First-principles data

Compound & Symmetry & System & experiment & Theory & Remark & Result \\
\hline
HoNiP & I41md & - & - & DFT-PBE & - & E_form -1.23 eV atom⁻¹ \\
In2AlAs3 & P3m1 & on the lattice of In2AlSb3 & - & PET-OMat-S (machine-learned potential) & - & elastic stiffness coefficient c44 21.38 GPa; VRH Poisson's ratio 0.018; speed of sound (longitudinal, polycrystalline) 3.403 km s⁻¹; polycrystalline transverse sound velocity 2.383 km s⁻¹; Debye characteristic temperature from elastic data 237.1 K \\
VSe2 & Pa-3, No. 205 & at a pressure of 3 GPa & - & SevenNet-l3i5 (machine-learned potential) & - & volume per atom 19.3 Å³ per atom \\
Ba2BiNbO6 & P4/mmm & at 4 GPa & - & DFT (LDA) & doubtful & density of states within about 0.2 eV of the Fermi energy 0.128 states/eV per atom \\
TaMoSe3Te & - & isolated sheet & - & DFT (r2SCAN) & - & density of states within about 0.2 eV of the Fermi energy 0.474 states/eV per atom \\
half-Heusler MgCuSb & F-43m, No. 216 & (001) plane strained biaxially by +0.75% & - & WC & - & density of states within about 0.2 eV of the Fermi energy 0.144 states/eV per atom \\
MgCd2ZnO4 & Cm, No. 8 & at a pressure of 15 GPa & - & DFT (LDA) & - & calculated minimum vertical band gap 0.785 eV \\
B2 YZn & Pm-3m, No. 221 & at a pressure of 4 GPa & - & PBE+SOC & - & density of states within about 0.2 eV of the Fermi energy 1.131 states/eV per atom; average Fermi velocity 2.907 10⁵ m/s \\
K2Na2OBr2 & I4/mmm, No. 139 & - & - & DFT-PBEsol & - & volume per atom 27.4 Å³ per atom \\
hP12-WB2 & P63/mmc, No. 194 & (10-10) plane strained biaxially by +0.5% & unstrained WB2 (P63/mmc): a = 2.986, c = 13.887 Å (polycrystal, Guinier X-ray powder diffraction); unstrained WB2 (phase not stated): density 13 g/cm³ & DFT-PBE & - & cell parameter along the c axis 14.13 Å; density 12.21 g/cc; average nearest-neighbor distance 1.942 Å; shortest B nearest-neighbour distance 1.739 Å; longest center-to-vertex distance in the B coordination polyhedron 1.861 Å; strain along the (10-10) plane normal -0.270 % \\
PtSTe & P3m1 & at 1 GPa & - & optB88-vdW & - & density of states within about 0.2 eV of the Fermi energy 0.262 states/eV per atom; average Fermi velocity 4.627 10⁵ m/s \\
GeSSe & - & isolated sheet, in-plane strain: +4%, biaxial & - & WC & doubtful & ionization potential 6.76 eV \\
SnPb2SiGe4 & Amm2, No. 38 & +1.5% biaxial (010) strain at constant perpendicular cell length & - & SevenNet-l3i5 (machine-learned potential) & - & E_strain 4.775 meV per atom; average in-plane normal stress (+ tensile, − compressive) 1.682 GPa \\
LiBiO3 & R-3c, No. 167 & (0001) plane strained biaxially by -1% & - & DFT-PBEsol & - & strain along the (0001) plane normal 0.950 % \\
LuMn4Al8 & I4/mmm & - & - & DFT-PBEsol & - & density of states within about 0.4 eV of the Fermi energy 0.666 states/eV per atom \\
WGeSi & I4mm, No. 107 & at a pressure of 6 GPa & - & PET-OMat-S (machine-learned potential) & - & volume per atom 14.1 Å³ per atom \\